1. RbSr2TlI6 (R3): hybrid DFT (HSE06) highest Γ-point phonon frequency of the simulation cell 115.4 cm^-1
2. CuIrLaCa (Amm2): DFT (r2SCAN) resistivity ρ at 300 K 26.6 μΩ·cm
3. MoWSiGe3 (Amm2): PET-OMAD-S (machine-learned potential) shear modulus (VRH average) 140.3 GPa, polycrystalline Young's modulus (Hill) 336.3 GPa, ν (Hill average) 0.199, longitudinal sound velocity v_l (polycrystalline) 6.092 km/s, transverse sound velocity v_t of the polycrystalline aggregate 3.735 km/s, elastic Debye temperature θ_D 503.7 K
4. rhombohedral dibismuth tritelluride, ε_[1-100] = -3.6%, uniaxial: HSE06+D3 volume per atom 34.1 Å^3/atom; vs measured: unstrained Bi2Te3 (R-3m): volume = 33.87 Å³/atom (diffraction)
5. Zr3PtPd2Al3 (P-62m): SevenNet-0 (machine-learned potential) ΔH_f -0.85 eV/atom
6. PtRh2Ti3 (P4/mmm): DFT (PBEsol) compression modulus 210 GPa
7. BaPt2Zn2 (I4/mmm), at 3 GPa: AM05 average DOS within approximately ±0.2 eV of the Fermi level 0.374 states/eV per atom
8. W2Mo2Si7Ge (I4mm): MS-PBEl ΔH_f -0.32 eV/atom
9. GaAl2InBAs5 (Cm): GLLB-SC computed direct band gap 1.115 eV
10. FeTi2 (Cmcm): r2SCAN+SOC computed energy gap 0.00 eV
11. Zn2MgSeTe2 (P3m1): hybrid DFT (HSE06) computed energy gap 1.53 eV
12. Ag5In (P-6m2): DFT (LDA) volume per atom 17.1 Å^3/atom